Computed values

HSE gives BaCaMo2N2 in P-4m2, No. 115 a calculated band gap Eg of 0.00 eV. r²SCAN predicts that cubic perovskite FeO3Sr in Pm-3m, No. 221 has an average DOS within approximately ±0.4 eV of the Fermi level of 0.162 states/eV per atom, a DOS spin polarization near EF of 11.54 % and a highest spin moment of any atom of 3.309 Bohr magnetons. Experimentally, it has an ordered moment of 2.7 μB (cubic perovskite, for Fe, 77 K, stoichiometric, helical order). HSE predicts that Mg2Y3Zn in P-3m1, No. 164 has an atomic volume of 26.1 Å³ per atom. r²SCAN+D3(BJ) gives AsPTe3 in Cm, No. 8 a cell length a of 14.51 Å, a length of lattice vector b of 3.939 Å, a lattice constant c of 9.914 Å, a density of 5.741 g/cm^3, a mean nearest-neighbour distance of 2.634 Å and a β angle of the conventional unit cell of 93.91 deg. HSE gives I6RbSr2Tl in R3, No. 146 a density of 4.085 g/cm^3, a mean nearest-neighbour distance of 3.343 Å, a cell length a of 8.770 Å, a lattice constant c of 22.45 Å and an average distance between Sr and its 6 nearest neighbours of 3.293 Å. PBEsol+SOC predicts that AsBaH in P2_1/m, No. 11 has a formation energy of -0.75 eV atom⁻¹. DFT-LDA gives Cd2Zn4S3Se3 in P3m1 (+0.5% biaxial strain in the (10-10) plane) a strain-induced change in total energy of 0.304 meV atom⁻¹ and an average in-plane normal stress (+ tensile, − compressive) of 0.589 GPa. vdW-DF3-opt2 gives S5Sn4 in I4/m, No. 87 a formation energy of -0.51 eV atom⁻¹. GGA-PBEsol gives TaTi2W3 in P3m1, No. 156 (remark: without LO-TO splitting) a highest-frequency Γ mode without LO–TO splitting of 292 1/cm. HSE gives SbNbO4 in Cmc21 (+1.6% biaxial strain in the (001) plane) a cell length a of 3.976 Å, a length of lattice vector b of 14.94 Å, a lattice constant c of 5.733 Å, a density of 5.436 g/cm^3, a mean nearest-neighbour distance of 1.943 Å and a minimum distance from Sb to its nearest neighbors of 2.003 Å. Experiment gives unstrained SbNbO4 (stibiocolumbite, Pna21) a density of 5.68 g/cm³. HSEsol gives B2CMg2 in C2/m, No. 12 an average DOS within approximately ±0.4 eV of the Fermi level of 0.125 states/eV per atom, a polycrystalline shear modulus in the Voigt-Reuss-Hill approximation of 23.13 GPa, a VRH-averaged elastic modulus E of 63.19 GPa, a highest Γ-point phonon frequency of the simulation cell of 1559 1/cm, an isotropic Poisson ratio (VRH) of 0.366 and a polycrystalline P-wave velocity of 7.227 km/s. GGA-PBEsol predicts that CuSbSn in P4/nmm, No. 129 has an atomic volume of 22.4 Å³ per atom. HSE06+D3(BJ) gives HI2Nd in P6_3/mmc, No. 194 (in the unit cell of LaHI2) a magnetic moment of 0.75 μB/atom. GGA-PBEsol predicts that Al2CTi6 in Fm-3m, No. 225 has an atomic volume of 15.1 Å³ per atom. HSE predicts that IrNaS2 in R-3m, No. 166 has a calculated lowest direct bandgap of 1.542 eV. r²SCAN gives Mo2O8Zr in C2/c, No. 15 (+1% uniaxial strain parallel to [100]) a static dielectric constant of 13.9. HSEsol predicts that S2Se2TiZr in P2/m, No. 10 has a calculated band gap Eg of 0.38 eV. rev-vdW-DF2 gives Ti3Pt3PbSi2 in Imm2 an atomic volume of 18.4 Å³ per atom. r²SCAN predicts that BaPbSnO4 in Cmcm has a formation energy of -2.00 eV atom⁻¹. HSE predicts that theta-MnN (+3% uniaxial strain parallel to [110]) has an average DOS within approximately ±0.4 eV of the Fermi level of 0.202 states/eV per atom, a highest spin moment of any atom of 3.730 Bohr magnetons and a uniaxial normal stress (compression negative) of 3.680 GPa. As measured, unstrained MnN (theta-MnN, tetragonally distorted NaCl type, I4/mmm) has an ordered moment of 3.3 μB (for Mn, 300 K, neutron powder diffraction). r²SCAN+D3(BJ) gives rhombohedral InSe (external pressure of 1.5 GPa) (remark: without LO-TO splitting) a highest-frequency Γ mode without LO–TO splitting of 236 1/cm. In experiments on InSe (γ (3R), R3m) at ambient pressure, the highest zone-centre phonon is 225 cm⁻¹ (single crystal, A1 nonpolar mode, Raman scattering). GGA-PBEsol predicts that Al2RuTi3 in P4/mmm, No. 123 has a lowest zone-centre optic mode frequency (negative when imaginary) of 108.9 1/cm. PET-MAD-S 1.6 (machine-learned potential) predicts that Cd2Mg2STe3 in Cm, No. 8 (under biaxial strain of -2.4% in the (001) plane) has a strain-induced change in total energy of 6.052 meV atom⁻¹ and an average in-plane normal stress (+ tensile, − compressive) of -1.296 GPa. optPBE-vdW gives Ag2EuSi2 in I4/mmm, No. 139 an average DOS within approximately ±0.2 eV of the Fermi level of 1.343 states/eV per atom, a DOS spin polarization near EF of 78.58 % and a highest spin moment of any atom of 6.491 Bohr magnetons.